Calculated properties

Pt-site Zn (ZnPt) in PtPdSi$_2$ in Pmc2$_1$ (25% Zn-doped) was studied in r2SCAN, where its cell length a equals 3.548 angstrom, its lattice parameter b equals 6.047 angstrom, its cell length c equals 5.585 angstrom, its average distance from the impurity site to the 10 nearest atoms equals 2.655 angstrom and its relative variation of the volume per atom equals 0.168 %. Ru-site Ir (IrRu) in filled skutterudite LaRu$_4$P$_{12}$ (1 of 8 replaced) was studied in r2SCAN, where its cell length a equals 8.083 angstrom, its average distance from the impurity site to the 6 nearest atoms equals 2.384 angstrom and its relative variation of the volume per atom equals 0.126 %. Within PBE, lanthanum lutetium oxide in P3m1 is found to have a cell length a of 3.764 angstrom and a cell length c of 5.997 angstrom. Within r2SCAN, LaPtIn in P$\bar{6}$2m is found to have a cell length a of 7.720 angstrom and a cell length c of 4.184 angstrom. Experimentally, it has a = 7.699, c = 4.133 Å (hexagonal ZrNiAl-type, 300 K, powder XRD). Within PBEsol, TaSiCSn in Pmm2 is found to have a cell length a of 2.968 angstrom, a lattice parameter b of 3.047 angstrom and a cell length c of 7.308 angstrom. Within PBEsol, LiPd in P$\bar{6}$m2 is found to have a cell length a of 2.746 angstrom and a cell length c of 4.174 angstrom. Experiment gives it a = 2.767, c = 4.131 Å (diffraction). Within PBEsol, a (001) thin film of titanium disilicide (film thickness ~11 Å) is found to have a cell length a of 4.764 angstrom, a lattice parameter b of 8.179 angstrom, an average distance from each atom to its closest neighbor of 2.515 angstrom and a separation of the outermost nuclei along the surface normal of 8.529 angstrom. Within PBE, Ta4NbC5 in C2/m is found to have a cell length a of 10.51 angstrom, a lattice parameter b of 3.164 angstrom, a cell length c of 7.758 angstrom, a density ρ of 12.97 g/cm3, an average distance from each atom to its closest neighbor of 2.227 angstrom and a ∠(a, c) of the conventional cell of 119.5 degrees. HfTaC$_2$ in P4/mmm was studied in r2SCAN, where its cell length a equals 3.213 angstrom and its cell length c equals 4.537 angstrom. Mn substituting for Sn (site 3 of 4) in SnGe in P3m1 (1 in 16) was studied in r2SCAN, where its cell length a equals 4.272 angstrom, its cell length c equals 14.41 angstrom, its average distance from the impurity site to the 4 nearest atoms equals 2.552 angstrom and its relative variation of the volume per atom equals -1.509 %. Within PBEsol, Al-site Y (YAl) in ScAlIn$_2$O$_6$ in R3 (1 of 4 replaced) is found to have a cell length a of 5.342 angstrom, a cell length c of 14.22 angstrom, an average distance from the impurity site to the 6 nearest atoms of 2.215 angstrom and a relative variation of the volume per atom of 3.647 %. PtPdGeSi in Pmc2$_1$ was studied in PBE, where its cell length a equals 3.632 angstrom, its lattice parameter b equals 6.162 angstrom and its cell length c equals 5.730 angstrom. HfZrSi$_2$O$_8$ in I$\bar{4}$ was studied in PBE, where its cell length a equals 4.763 angstrom, its cell length c equals 10.60 angstrom, its density ρ equals 6.271 g/cm3, its average distance from each atom to its closest neighbor equals 1.746 angstrom and its average distance d$_{avg}$ from Hf to the 8 nearest atoms equals 2.214 angstrom. Within PBEsol, h-TiAl$_2$ is found to have a cell length a of 3.903 angstrom, a lattice parameter b of 12.06 angstrom and a cell length c of 3.972 angstrom. In the lab, it shows a = 3.959, b = 12.094 Å (diffraction, on the paper's own axes). W-site Mo (Mo$_\text{W}$) in VWN$_2$ in Pmm2 (1 of 8 replaced) was studied in PBEsol, where its cell length a equals 2.742 angstrom, its lattice parameter b equals 2.800 angstrom, its cell length c equals 4.824 angstrom, its average distance from the impurity site to the 6 nearest atoms equals 2.146 angstrom and its relative variation of the volume per atom equals -0.154 %. TaWN$_2$ in Imm2 was studied in PBE, where its cell length a equals 2.924 angstrom, its lattice parameter b equals 5.777 angstrom and its cell length c equals 5.041 angstrom. Ga-site Zn (ZnGa) in Al$_2$InGaO$_6$ in R3 (1 of 4 replaced) was studied in PBEsol, where its cell length a equals 5.046 angstrom, its cell length c equals 13.44 angstrom, its average distance from the impurity site to the 6 nearest atoms equals 2.083 angstrom and its relative variation of the volume per atom equals 0.537 %. Al substituting for Si (site 1 of 2) in Ge2Si in P3m1 (under +4.5% of biaxial strain in the (0001) plane ({111} on the underlying cubic axes), 1 in 8) was studied in PBEsol, where its cell length a equals 4.138 angstrom, its cell length c equals 9.537 angstrom, its average distance from the impurity site to the 4 nearest atoms equals 2.502 angstrom and its relative variation of the volume per atom equals 0.406 %. Within PBE, Sb-site Ge (GeSb) (site 1 of 2) in Al$_5$PAs$_2$Sb$_2$ in Cm (1 of 6 replaced) is found to have a cell length a of 13.76 angstrom, a lattice parameter b of 4.080 angstrom, a cell length c of 10.20 angstrom, an average distance from the impurity site to the 4 nearest atoms of 2.490 angstrom and a relative variation of the volume per atom of -1.491 %. Within PBE, B-site Si (SiB) in AlBAs$_2$ in P$\bar{4}$m2 (12.5% Si-doped) is found to have a cell length a of 3.740 angstrom, a cell length c of 5.446 angstrom, an average distance from the impurity site to the 4 nearest atoms of 2.441 angstrom and a relative variation of the volume per atom of 2.753 %. Hf2ZrTi2N5 in Imm2 was studied in r2SCAN, where its cell length a equals 3.136 angstrom, its lattice parameter b equals 4.448 angstrom, its cell length c equals 15.64 angstrom, its density ρ equals 9.348 g/cm3, its average distance from each atom to its closest neighbor equals 2.184 angstrom and its average distance d$_{avg}$ from Ti to the 6 nearest atoms equals 2.194 angstrom. Within r2SCAN, rock-salt cadmium sulfide is found to have a cell length a of 5.460 angstrom, a density ρ of 5.896 g/cm3, an average distance from each atom to its closest neighbor of 2.730 angstrom and an average distance d$_{avg}$ from S to the 6 nearest atoms of 2.730 angstrom. When it is measured, a = 5.464 Å (powder). When CdS (greenockite, hexagonal, P63mc) is measured, the density is 4.82 g/cm³. Within PBEsol, CdZnTe2 in P3m1 is found to have a cell length a of 4.410 angstrom, a cell length c of 7.302 angstrom, a density ρ of 5.846 g/cm3, an average distance from each atom to its closest neighbor of 2.673 angstrom and a minimum interatomic distance of 2.628 angstrom. Within LDA, F-site O (OF) in lithium hexafluoroferrate in P$\bar{3}$1m (16.7% O-doped) is found to have a cell length a of 4.740 angstrom, a cell length c of 4.675 angstrom, an average distance from the impurity site to the 4 nearest atoms of 1.972 angstrom and a relative variation of the volume per atom of -1.727 %.